DFT results

PBEsol gives Ge5Si (Imm2) (-0.5% biaxial strain in the (001) plane) (remark: doubtful: the gap is so narrow that the bands may be inverted) a conduction-band effective mass of 0.12 m0.
PBE gives CdHfO$_{3}$ (C2/m) a computed band-gap energy of 2.50 eV.
WC gives Tl$_{3}$NbSe$_{4}$ (I$\bar{4}$3m) a computed minimum vertical band gap of 2.064 eV.
PBE gives beta-Ge$_{3}$N$_{4}$ (initialized in the P63 phase) a computed minimum vertical band gap of 1.867 eV.
PBEsol gives SbGaP$_{2}$ (Pmmn) a ρ$_{calc}$ of 5.561 g/cm3, a mean nearest-neighbour distance of 2.605 Å, a unit-cell edge length a of 3.758 Å, a length of lattice vector b of 5.378 Å, a c lattice constant of 7.489 Å and an avg. NN distance at the Sb site (6 neighbors) of 2.717 Å.
SevenNet-l3i5 (machine-learned potential) gives ordered Sn$_{0.125}$Ge$_{0.875}$ (P$\bar{4}$3m) a volume of 25.0 Å^3/atom.
PBEsol gives Sr2GeMnO6 (P-3m1) (remark: not the ground state) a volume of 12.4 Å^3/atom.
PBE gives FeCu$_{2}$PtNi$_{4}$ (P4mm) a magnetization M of 0.64 μB/atom.
PET-OMAD-S (machine-learned potential) gives ordered Mg$_{0.5}$Zn$_{0.5}$O (P$\bar{6}$m2) (+1.6% uniaxial strain parallel to [0001]) a volume of 11.3 Å^3/atom.
vdW-DF-cx predicts that Sr2MnMoO6 (Fm-3m) (at 4.5 GPa) (remark: doubtful) has a density of states within about 0.2 eV of the Fermi energy of 0.279 states/eV per atom, a spin polarization ratio near the Fermi energy of -45.19 % and a highest spin moment of any atom of 1.923 μB. In experiments on Sr2MnMoO6 (P21/c) at ambient pressure, the ordered moment is 4.17 μB (for Mn, 1.8 K, neutron powder diffraction).
PET-OMat-S (machine-learned potential) gives Cd$_{2}$MgMoO$_{6}$ (I4/m) a lowest q = 0 optical phonon frequency ν$_{opt}$ (minus sign if imaginary) of -155.9 cm-1.
PBE gives Na$_{4}$RuPtSb$_{4}$ (C2/m) (+0.75% uniaxial strain parallel to [010]) a density of states within about 0.2 eV of the Fermi energy of 0.403 states/eV per atom, an energy relative to the unstrained structure of 0.148 meV/atom and a σ (uniaxial, tension positive) of 0.372 GPa.
PBEsol gives Fe3CoNi (R3m) a highest spin moment of any atom of 2.234 μB.
PBEsol predicts that a sheet of TaSe2 has a work function φ of 5.45 eV.
LDA predicts that NbNH (Pmn21) (on the lattice of NbNF) has a density of states within about 0.2 eV of the Fermi energy of 0.287 states/eV per atom.
LDA gives Si2CGe (Pmn21) a volume of 14.5 Å^3/atom.
LDA predicts that SrCaAl$_{2}$O$_{6}$ (P4/mmm) (-1.5% uniaxial strain parallel to [001]) has a density of states within about 0.2 eV of the Fermi energy of 0.641 states/eV per atom.
PBE predicts that MnPtAgAl (F$\bar{4}$3m) has a magnetization M of 0.99 μB/atom.
PBE+D3(BJ) gives V$_{2}$WMoS$_{8}$ (Pmm2) (biaxially strained by +1.6% in the (010) plane) a first-shell V bond distance (max.) of 2.376 Å.
PBEsol gives fluorite-type PtSn$_{2}$ a computed band-gap energy of 0.00 eV.
HSE06@PBE predicts that a sheet of SrBi2O4 (+0.75% biaxial strain in its plane) has a conduction band minimum below the vacuum level of 1.76 eV.
PBEsol gives Pb$_{2}$ZrTiO$_{6}$ (Pmm2) (biaxially strained by -0.5% in the (001) plane) an energy relative to the unstrained structure of 0.369 meV/atom and an average in-plane stress (tensile positive) of -0.857 GPa.
PET-OMat-S (machine-learned potential) predicts that TiWO5 (Pmn21) (-1.5% biaxial strain in the (100) plane) has a volume of 13.3 Å^3/atom.
r²SCAN predicts that CsKMgSe$_{2}$ (P$\bar{4}$m2) (at 1.5 GPa) has a computed band-gap energy of 2.22 eV.